We ran PBEsol on Rb2Ni3S4 (space group Fmmm) (-2.25% uniaxial strain along [010]) and found that its average volume per atom is 21 Å^3/atom.
When cubic double perovskite Ba2BiTaO6 (+1% biaxial strain in the (110) plane) is calculated with PET-OMat-S (machine-learned potential), the average volume per atom is 17 Å^3/atom.
We ran r2SCAN+SOC on ThSi (space group P63/mmc) (started as NiAs type) and found that its average volume per atom is 28 Å^3/atom. In experiments on ThSi (Pnma), the volume is 24.08 Å³/atom (diffraction).
We ran SCAN on zinc blende InSb and found that its average volume per atom is 34 Å^3/atom. As measured, it has a volume of 33.98 Å³/atom (diffraction).
When TiVO3 (space group R3c) is calculated with LDA (remark: not the ground state), the average volume per atom is 10 Å^3/atom.
We ran PBEsol on Nb3Se4 (space group P63/m) and found that its average volume per atom is 21 Å^3/atom. In experiments on it, the volume is 21.48 Å³/atom (diffraction).
We ran RPBE on GaAlO3 (space group R-3c) and found that its average volume per atom is 10 Å^3/atom.
When Ni3Tl2S2 (space group R-3m) (+1.5% biaxial strain in the (10-10) plane) is calculated with PBEsol, the average volume per atom is 17 Å^3/atom.
When Ta2O5 (space group C2/m) is calculated with RPBE, the average volume per atom is 19 Å^3/atom. In experiments on Ta2O5 (Pmmm), the volume is 12.73 Å³/atom (diffraction).
When BeCl2 (space group P3121) is calculated with PBEsol, the average volume per atom is 21 Å^3/atom. In the lab, BeCl2 (Ibam) shows a volume of 22.58 Å³/atom (diffraction).
When ordered W0.75Mo0.25Fe2 (space group P3m1) (-1% biaxial strain in the (10-10) plane) is calculated with PBE (remark: doubtful), the average volume per atom is 12 Å^3/atom.
We ran PET-MAD-S 1.6 (machine-learned potential) on Cu3Se2 (space group P-421m) and found that its average volume per atom is 17 Å^3/atom. When Cu3Se2 (P-421m) is measured, the volume is 17.54 Å³/atom (diffraction).
When C15 MgZn2 (space group Fd-3m) is calculated with PET-OMAD-S (machine-learned potential), the average volume per atom is 16 Å^3/atom. Measurements on MgZn2 (P63/mmc) find a volume of 16.23 Å³/atom (diffraction).
We ran PBE on Li4MoO4 (space group I4/m) and found that its average volume per atom is 11 Å^3/atom.
When Nb3CrN4 (space group Imm2) (at 3 GPa) is calculated with PET-MAD-S 1.6 (machine-learned potential), the average volume per atom is 10 Å^3/atom.
When MnNi3 (space group P4/mmm) (-1.6% uniaxial strain along [001]) is calculated with MEAM (force field), the average volume per atom is 11 Å^3/atom. In the lab, unstrained MnNi3 (Pm-3m) shows a volume of 11.60 Å³/atom (diffraction).